Calculated properties

Calculations on Gd3ScN (Pm-3m) with MACE-MPA-0 (machine-learned potential) yield a mean atomic volume of 24 Å³ per atom.
With BLYP, we obtain for CaLa2Ir (R-3m) a calculated VBM–CBM gap of 0.0 eV.
Calculations on tetragonal Ga₂AgNaTe₄ (I4̄) with HSEsol yield a calculated minimum direct energy gap of 1.627 eV.
Calculations on orthorhombic W₂S₃Se (Imm2) (in the Sn₂S₃Se lattice) with mBEEF yield a calculated VBM–CBM gap of 0.0 eV.
In the lab, SnBr2 (Pnma) shows a band gap of 3.4 eV. With sX-LDA, we obtain for SnBr2 (C2/m) a calculated minimum direct energy gap of 2.456 eV.
With PET-OMAD-S (machine-learned potential), we obtain for tetragonal Mg₅AgLa (P4/mmm) a modulus of rigidity (Hill average) of 20.16 GPa, an E_Hill of 51.52 GPa, a C11 of 58.92 GPa, a C12 of 27.81 GPa, a C13 of 26.79 GPa and a C33 of 67.71 GPa.
Calculations on monoclinic InCoSi (P2₁/m) ((010) plane strained biaxially by +1%) with PBEsol+DMFT yield a maximum dynamically screened moment of a d shell in the paramagnetic state of 0.119 μB, a largest equal-time local magnetic moment of any d shell of 1.331 μB and a quasiparticle mass enhancement factor m*/m_b of 1.225.
With DFT-r2SCAN, we obtain for SiGe (Pnnm) a modulus of rigidity (Hill average) of 63.08 GPa, an E_Hill of 151.5 GPa, a polycrystalline Poisson's ratio ν (Hill average) of 0.201, a Vickers hardness H_V from an empirical formula of 9.524 GPa and a longitudinal acoustic velocity (polycrystalline average) of 6.554 km s⁻¹.
With DFT (LDA), we obtain for triclinic Al₂Ga₂In₂Sb₅As (P1) a mean atomic volume of 29 Å³ per atom.
With DFT-r2SCAN, we obtain for triclinic CdMgGe₂P₃As (P1) (+4.5% strain along [010], no Poisson relaxation) (remark: doubtful) a low-frequency dielectric constant of 13.
With DFT-r2SCAN, we obtain for monoclinic WTiHfSi₆ (P2) a mean atomic volume of 14 Å³ per atom.
With DFT-r2SCAN, we obtain for tetragonal ScGe₂NbO₈ (I4̄) (remark: without LO-TO splitting) a highest optical phonon frequency at Γ of 806 cm-1.
Calculations on CdZn3Se3Te (P3m1) (+1.5% uniaxial strain along [11-20], other dimensions held) with DFT-PBEsol yield a lowest zone-centre optic mode frequency (negative when imaginary) of 27.63 cm-1.
Calculations on rhombohedral Cs₄SSe (R3̄m) with EV93 (remark: doubtful) yield a hole conductivity effective mass (directional harmonic mean) of 2.259 m₀.
With r2SCAN-L, we obtain for rhombohedral BaSrBr₂ (R3̄m) a density of states within about 0.2 eV of the Fermi energy of 0.613 states/eV per atom and a mean Fermi speed of 2.216 10⁵ m/s.
Experiment gives SnTa3 (Pm-3n) a volume of 18.36 Å³/atom (diffraction). Calculations on tetragonal SnTa₃ (P4/mmm) with DFT-r2SCAN yield a mean atomic volume of 19 Å³ per atom.
With DFT-PBEsol, we obtain for Cd3SSeTe (Imm2) a hole conductivity effective mass (directional harmonic mean) of 0.148 m₀, a modulus of rigidity (Hill average) of 15.21 GPa, an E_Hill of 41.46 GPa, a polycrystalline Poisson's ratio ν (Hill average) of 0.363 and a longitudinal acoustic velocity (polycrystalline average) of 3.578 km s⁻¹.
Calculations on cubic AlNiSb (F4̄3m) with DFT-r2SCAN yield a lowest zone-centre optic mode frequency (negative when imaginary) of 206.7 cm-1.
Calculations on TaNbAu (P4/nmm) with HSE12 yield a density of states within about 0.2 eV of the Fermi energy of 0.484 states/eV per atom.
With DFT-PBEsol, we obtain for tetragonal NiRh₅ (P4/mmm) a density of states within about 0.4 eV of the Fermi energy of 1.494 states/eV per atom and a Γ-point frequency of the computational cell's topmost phonon branch of 257.7 cm-1.
In the lab, CuAl0.5Ga0.5O2 (alloy, R-3m) shows a band gap of 2.84 eV (optical absorption). Calculations on orthorhombic AlGaCu₂O₄ (Pmma) with DFT-HSE06 yield a calculated VBM–CBM gap of 3.0 eV.
Calculations on CdSn2Se2Te (P3m1) (+3% biaxial strain in the (0001) plane) with DFT-r2SCAN yield a lowest zone-centre optic mode frequency (negative when imaginary) of -46.54 cm-1.
With PET-OMat-S (machine-learned potential), we obtain for rhombohedral TiO₃ (R3̄m) (remark: doubtful: it relaxed to a cell whose proportions differ from the given one's by over 8%) a mean atomic volume of 15 Å³ per atom.
With DFT-r2SCAN, we obtain for tetragonal Ru₂YGeAs (I4mm) a mean atomic volume of 17 Å³ per atom.
Calculations on Al3InPAs3 (Cm) with AM05 yield a density of states within about 0.4 eV of the Fermi energy of 0.400 states/eV per atom.
Calculations on RbCsY2Se4 (P-6m2) with PET-OMAD-S (machine-learned potential) yield a mean atomic volume of 30 Å³ per atom.
With DFT-r2SCAN, we obtain for rhombohedral magnesium carbodiimide (R3̄m) ([112̄0]–[11̄00] shear strain: +0.75%) a strain energy per atom of 0.105 meV/atom and a stress in shear of 0.412 GPa.
With optB88-vdW, we obtain for rhombohedral GaY₂Lu₂N₅ (R3̄m) (remark: doubtful: the cell isn't fully relaxed) a mean atomic volume of 13 Å³ per atom.
With DFT-r2SCAN, we obtain for tetragonal Zn₂AgMg (P4/mmm) (in the MgPdZn₂ lattice) (remark: doubtful) a basal-plane resistivity scaling figure of merit (ρ_0λ) of 7.930 10⁻¹⁶ Ω m².
With SG4, we obtain for rock-salt zirconium(IV) carbide (Fm3̄m) (uniaxial [111] strain of -2%) a lowest zone-centre optic mode frequency (negative when imaginary) of 442.0 cm-1.
With DD-PBE0, we obtain for orthorhombic CdSrBaAs₂ (Cmc2₁) (in the BaSrMgAs₂ lattice) a calculated VBM–CBM gap of 1.1 eV.
Calculations on CsLiGeF6 (P312) (-1.5% biaxial strain in the (0001) plane) with HISS yield a mean atomic volume of 17 Å³ per atom.